Compound, Symmetry, Case, Method, Remark, Result, measured
Sn4S3Se, "Amm2, orthorhombic", -, rev-vdW-DF2, -, effective mass of electrons 0.20 m_0, -
Mn2PdAl3, "P4/mmm, tetragonal", no spin, PBEsol, -, density of states within about 0.4 eV of the Fermi energy 1.079 states/eV per atom; energy relative to the FM-initialized state 196.6 meV per Mn atom, -
Ru3PtNi2, "P3m1, trigonal", -, LDA, -, total magnetic moment per atom 0.16 μB/atom, -
CSe2, Pbcn, -, HSE06+D3, -, V/N 33.9 Å³ per atom, -
La2FeIr4Sn3, P-4m2, -, mBEEF, -, density of states within about 0.2 eV of the Fermi energy 0.689 states/eV per atom; DOS spin polarization near EF -29.54 %; largest on-site spin moment 3.051 μ_B, -
NaBa3Ta2O9, "P-3m1, trigonal", +1.8% shear strain between [1-100] and [11-20], CHGNet 0.3.0 (machine-learned potential), -, strain energy 0.521 meV atom⁻¹; shear stress σs 0.761 GPa, -
V3Co7, "C2/m, monoclinic", -1% biaxial strain in the (100) plane, PET-OMAD-S (machine-learned potential), -, strain energy 3.197 meV atom⁻¹; direction-averaged in-plane stress σip (positive for tension) -4.878 GPa, -
Rh3Ni, P63/mmc, -, PBEsol+DMFT, -, calculated bandgap 0.00 eV, -
Fe2Co2Al3Si, "P4/mmm, tetragonal", P4/mmm order with 25% unlike pairs, PET-OMat-S (machine-learned potential), -, ΔEf -0.51 eV/atom, -
RbPbBr3, R-3c, -, PBEsol, -, effective mass of electrons 0.39 m_0, -
IrMn3Ag2, "Pm, monoclinic", -, r2SCAN, -, total magnetic moment per atom 0.66 μB/atom, -
Ba4CuAuSb2, P4/mmm, on the lattice of Ba4CuAuAs2, LDA, -, calculated bandgap 0.24 eV, -
CdGa4P4S, "R3m, rhombohedral", -, PET-OMAD-S (machine-learned potential), -, V/N 20.9 Å³ per atom, -
CO2 phase III, -, -, r2SCAN+D3(BJ)-ATM, -, V/N 14.0 Å³ per atom, "CO2 (Pa-3): volume 14.82 Å³/atom (150 K, diffraction)"
AgCu2Al4, "Cmmm, orthorhombic", -, PET-OMat-S (machine-learned potential), -, incompressibility 94 GPa, -
CaSO4, I41/a, -, r2SCAN, -, effective mass of electrons 1.23 m_0, -
Hf2V7C6, P1, -, HSE06, -, density of states within about 0.4 eV of the Fermi energy 0.274 states/eV per atom, -
In3BN2As2, "Cm, monoclinic", -, HSE06, -, calculated bandgap 0.00 eV, -
C28H30O2S2, "P-1, triclinic", at 1.5 GPa, r2SCAN+D4, -, effective mass of electrons 1.35 m_0, -
Sc2S, "P63mc, hexagonal", at 1 GPa, r2SCAN, -, density of states within about 0.2 eV of the Fermi energy 0.891 states/eV per atom, -
CrTiNbN3, "P3m1, trigonal", +0.75% biaxial strain in the (10-10) plane, PBEsol, -, calculated bandgap 0.00 eV, -
Cu2CaGeSe4, "I-42m, tetragonal", -, r2SCAN, -, density 4.812 g cm⁻³; mean nearest-neighbor separation 2.456 Å; unit-cell parameter a 6.165 Å; c lattice constant 10.09 Å; average nearest-neighbor distance at the 4-coordinate Ca site 2.863 Å, -
LaMoN3, "Ama2, orthorhombic", -, rSCAN, -, V/N 16.2 Å³ per atom, -
Sr2AgHgBi2, P3m1, +1.5% biaxial strain in the (0001) plane, r2SCAN+rVV10+SOC, -, density of states within about 0.4 eV of the Fermi energy 0.242 states/eV per atom, -
MnCr3Pt12, "Im-3m, cubic", -, LDA, -, density of states within about 0.4 eV of the Fermi energy 1.109 states/eV per atom; DOS spin polarization near EF 57.08 %; largest on-site spin moment 3.644 μ_B, -
CaPt2Au4, "I4/mmm, tetragonal", -2.4% uniaxial strain along [110], PET-OMat-S (machine-learned potential), -, V/N 18.8 Å³ per atom, -
Cu3Pd3In2SnSb, "Pm, monoclinic", +0.5% biaxial strain in the (001) plane, r2SCAN, -, unit-cell parameter a 5.443 Å; lattice constant b 4.395 Å; c lattice constant 7.532 Å; density 9.031 g cm⁻³; mean nearest-neighbor separation 2.612 Å; minimum first-shell coordination distance d_min of Sb 2.471 Å, -
Mg3Cd2ZnSe6, "P3m1, trigonal", -, PBEsol, -, "second-order elastic constant C13 36.90 GPa; second-order elastic constant C33 82.17 GPa; second-order elastic constant C44 13.46 GPa; Poisson's ratio from the Hill-averaged bulk and shear moduli 0.362; vL (polycrystal) 4.034 km/s; speed of sound (shear waves, polycrystal) 1.875 km/s", -
La2YSbP, "Pmc21, orthorhombic", -, PBEsol, -, V/N 27.4 Å³ per atom, -
CaPbTeO6, P312, on the lattice of SrPbTeO6, PBEsol, -, effective mass of electrons 0.39 m_0, -
Pb2ZnSnTe4, "P4/mmm, tetragonal", -, PBEsol, -, V/N 30.5 Å³ per atom, -
PuS, "P63/mmc, hexagonal", started as NiAs type, SevenNet-0 (machine-learned potential), doubtful: it relaxed to a cell whose proportions differ from the given one's by over 8%; without LO-TO splitting, highest phonon wavenumber at q = 0 (without LO–TO splitting) 250 cm^-1, -